Sr2HfGeO6 in Fm-3m, on the lattice of Sr2HfSnO6 | DFT-r2SCAN | calculated energy gap: 4.0 eV
ordered NaTa0.5Nb0.5O3 in P4mm, #99 | revPBE | calculated energy gap: 1.8 eV
In3N2Sb in I-4m2, #119 | DFT-HSE06 | calculated energy gap: 0.0 eV
half-Heusler ScAuSn in F-43m, -1.5% uniaxial strain along [001] | DFT-HSE06 | calculated energy gap: 0.2 eV
ordered In0.5Al0.5N in P3m1, #156, -2% biaxial strain in the (0001) plane | HSEsol | calculated energy gap: 1.8 eV; vs observed: In0.5Al0.5N (alloy, wurtzite, P63mc): optical gap 2.56 eV (film, sputtered on sapphire, degenerate n-type 10^20-10^21 cm-3, Burstein-Moss shifted)
hexagonal nickel monosulfide | DFT (LDA) | calculated energy gap: 0.0 eV; vs observed: band gap 0.15 eV (hexagonal NiAs-type, low-temperature phase, single crystal, optical reflectivity)
ZnSn4Se5 in I4/mmm, #139 | DFT-HSE06 | calculated energy gap: 0.4 eV
Sc2O3 (scandium(III) oxide) in R-3c, #167 | DFT-PBEsol | calculated energy gap: 4.2 eV; vs observed: Sc2O3 (bixbyite, Ia-3): band gap 6.3 eV
pyrochlore yttrium zirconate, -2.4% biaxial strain in the (001) plane | PBE0@PBE | calculated energy gap: 5.2 eV
GeBi2Sb2S7 in P-3m1 | rev-vdW-DF2 | calculated energy gap: 0.4 eV
W4TaHf in F-43m, #216, on the lattice of HfZrW4 | DFT-r2SCAN | calculated energy gap: 0.0 eV
PbMgO2 in P4mm, #99 | PBE0@PBE | calculated energy gap: 3.4 eV
GaAlB3N5 in R3m, +1.5% biaxial strain in the (11-20) plane | DFT (LDA) | calculated energy gap: 2.2 eV
ordered Al1.5Ga0.5O3 in R3, #146, at 4 GPa | HSEsol | calculated energy gap: 6.8 eV; vs observed: Al1.5Ga0.5O3 (alloy, R-3c): band gap 7.88 eV (film, XPS energy-loss onset)
NiTa2O6 (nickel tantalate) in P-1, #2 | DFT-r2SCAN | calculated energy gap: 2.3 eV
ordered Sn0.5Ge0.5O2 in Cmmm, #65, +3% biaxial strain in the (010) plane | DFT-r2SCAN | calculated energy gap: 1.0 eV
SnO (stannous oxide) in Cmce, #64, started as Cmc21 | DFT-HSE06 | calculated energy gap: 1.9 eV; vs observed: SnO (P4/nmm): band gap 0.7 eV (indirect, approximate)
MgGeN2 (magnesium germanium nitride) in P21/c, #14, +1% biaxial strain in the (010) plane | revTPSS | calculated energy gap: 2.4 eV; vs observed: MgGeN2 (Pna21): band gap 4.28 eV (film, optical transmittance)
rock-salt caesium chloride in Fm-3m, #225, +1% biaxial strain in the (001) plane | DFT-PBEsol | calculated energy gap: 4.8 eV; vs observed: unstrained CsCl (Pm-3m): band gap 8.3 eV
CaSnO2S in P4/mmm | DFT-PBE | calculated energy gap: 0.0 eV
InAl4Sb5 in R3m | DFT-HSE06 | calculated energy gap: 1.6 eV
ordered Sn0.5Ge0.5Bi2Te4 in C2/m, #12 | PBE0 | calculated energy gap: 1.3 eV
PbSnBa2O6 in P4/mmm, #123, -2% biaxial strain in the (100) plane | LAK | calculated energy gap: 0.4 eV
FeVO4 (iron(III) vanadate) in Cmmm, #65 | TPSS | calculated energy gap: 0.0 eV; vs observed: FeVO4 (phase I, P-1): band gap 2.1 eV
ordered Cd0.5Hg0.5ZrS3 in R32, #155, +1.6% biaxial strain in the (0001) plane, other dimensions held | PBE0@PBE | calculated energy gap: 2.6 eV
AlGa2P3 in P3m1, #156, +2.4% uniaxial strain along [1-100] | HSE06@PBE | calculated energy gap: 2.1 eV
PdMgO2 in R-3m, #166, on the lattice of MgNiO2 | DFT-PBEsol | calculated energy gap: 0.0 eV
ordered Zr0.5Ti0.5TaSi in Amm2, #38, at 9 GPa | DFT-PBE | calculated energy gap: 0.0 eV
Tl2VCS in P-6m2 | DFT-HSE06 | calculated energy gap: 0.0 eV
Nb2O5 (niobia) in I4/mmm, #139 | DFT-PBEsol | calculated energy gap: 0.9 eV; vs observed: Nb2O5 (phase not stated): band gap 3.4 eV (n-type)
Li4OI2, sheet | DFT-PBEsol | calculated energy gap: 4.4 eV
ordered Zr0.5Ti0.5NI in Pmm2, #25, -0.8% uniaxial strain along [100] | optB88-vdW | calculated energy gap: 0.4 eV